Simulation summary

compound & symmetry & case & experiment & theory & volume [Å³ per atom] \\
\hline
CuGaZr$_{4}$ & I422 & - & - & r²SCAN & 20 \\
tetraarsenic triselenide & R$\bar{3}$m & at 3 GPa & - & LDA & 20 \\
Cs$_{2}$S$_{4}$SrZn$_{2}$ & C2/m & - & - & PBEsol & 27 \\
AlNiPdZr & F$\bar{4}$3m & - & - & SevenNet-0 (machine-learned potential) & 16 \\
Ag2ZnSiO4 & Pc & -1.5% biaxial strain in the (001) plane & unstrained Ag2ZnSiO4 (Pc): volume = 12.98 Å³/atom (diffraction) & PET-MAD-S 1.6 (machine-learned potential) & 13 \\
Ga$_{4}$O$_{8}$Si & C2/m & - & - & PBEsol & 11 \\
Cd$_{5}$Y & F$\bar{4}$3m & - & - & r²SCAN & 23 \\
GaAl2Sb3 & I-4m2 & at 1.5 GPa & - & MS0 & 29 \\